Calculated properties

With DFT (r2SCAN), we obtain for SrGaF₅ (Immm, No. 71) an energy of formation of -3.47 eV/atom.
When unstrained C10H10F6IN2P (C2/m) is measured, the volume is 12.43 Å³/atom (170 K, diffraction). Calculations on C₁₀H₁₀F₆IN₂P (C2/m, No. 12) (-1% (100) biaxial strain) with r²SCAN+D3(BJ) yield a volume of 11.6 Å³/atom.
With hybrid DFT (HSE06), we obtain for YIn₄ (P2₁/m, No. 11) a density of states within about 0.2 eV of the Fermi level of 0.347 states/eV per atom.
With OFR2, we obtain for LaZn₃Al (I4mm, No. 107) a density of states within about 0.2 eV of the Fermi level of 0.427 states/eV per atom.
With PET-MAD-S 1.6 (machine-learned potential), we obtain for Li₂HgGeS₂Se₂ (Fmm2, No. 42) (lattice fixed to that of Li₂HgSiS₂Se₂) a shear modulus (Hill average) of 18.37 GPa, a Young's modulus (Hill average) of 48.37 GPa, a Poisson's ratio (Hill average) of 0.317, a longitudinal speed of sound in a polycrystal of 3.803 km/s, a transverse speed of sound in a polycrystal of 1.970 km/s and an elastic Debye temperature of 233.2 K.
With DFT (r2SCAN), we obtain for In₅GaP₅As (P3m1, No. 156) a volume of 25.3 Å³/atom.
With DFT (PBEsol), we obtain for Pd₄CoNiIn₆ (I4/mmm, No. 139) a bulk modulus of 138 GPa.
With DFT (PBEsol), we obtain for YCuS2 (C2/m) a static permittivity of 14.6.
Calculations on GdAu₆Si₂ (P4/mmm, No. 123) with PBEsol+SOC yield a largest spin moment on one atom of 6.708 μB and a largest orbital moment on one atom, in size of 0.119 μB.
With MACE-MPA-0 (machine-learned potential), we obtain for CdSnMg₂O₄ (Pmm2, No. 25) a lowest optical phonon at the zone centre (negative if imaginary) of 34.90 cm⁻¹.
Calculations on Rh₂Pt₅ (C2/m, No. 12) (+2% strain applied along the [100] axis) with DFT (PBEsol) yield a density of states within about 0.2 eV of the Fermi level of 1.820 states/eV per atom, an energy relative to the unstrained cell of 3.935 meV/atom and a uniaxial stress, positive in tension of 4.268 GPa.
With r²SCAN+D3(BJ), we obtain for NbWZr2S8 (P3m1) a density of states within about 0.4 eV of the Fermi level of 0.324 states/eV per atom.
Calculations on TiNi₆Bi (P4/mmm, No. 123) with DFT (PBEsol) yield an energy of formation of -0.19 eV/atom.
Calculations on MoFe4Au (F-43m) (+2% biaxial strain in the (001) plane, other dimensions held) with TM (remark: doubtful) yield a density of states within about 0.2 eV of the Fermi level of 0.631 states/eV per atom, a spin polarisation near the Fermi level of 12.21 % and a largest spin moment on one atom of 1.968 μB.
With DFT (r2SCAN), we obtain for tetragonal Lu₂Ge₂O₇ a mean electron mass of 0.41 m_e.
With WC, we obtain for SrPdO₃ (P6₃/mmc, No. 194) (remark: doubtful: it includes the strain energy of another functional's geometry) an energy of formation of -1.57 eV/atom.
Calculations on Cd6SnSSe6 (R3m) with MACE-MPA-0 (machine-learned potential) yield an energy of formation of -0.48 eV/atom.
Calculations on K₂LaNb₅O₁₅ (P4/mbm, No. 127) (-1.2% (001) biaxial strain) with AM05 yield a mean electron mass of 0.69 m_e.
Calculations on C₂H₄O₂SSe (Pc, No. 7) (-3% strain applied along the [010] axis) with DD-PBE0 yield a computed band gap of 6.00 eV.
With SevenNet-0 (machine-learned potential), we obtain for Ga₂Sc₃N₅ (I4/mmm, No. 139) a volume of 10.9 Å³/atom.
Calculations on Sc₄Pd₄SnPb (P4/mnc, No. 128) with DFT (r2SCAN) yield an energy of formation of -0.87 eV/atom.
With AM05, we obtain for MoCd12 (Im-3) a density of states within about 0.4 eV of the Fermi level of 0.445 states/eV per atom.
Calculations on TiAu₄ (I4/m, No. 87) with HISS yield a density of states within about 0.2 eV of the Fermi level of 0.306 states/eV per atom.
With DFT (PBEsol), we obtain for Pd₆NiBi (P4/mmm, No. 123) (+1% strain applied along the [001] axis) a uniaxial stress, positive in tension of 0.548 GPa.